C3H9ClN4O7 (P-1): theory against experiment

Volume. Calculations give 9.53 Å³/atom with r2SCAN+rVV10. Measurements give 9.92 Å³/atom (100 K, diffraction).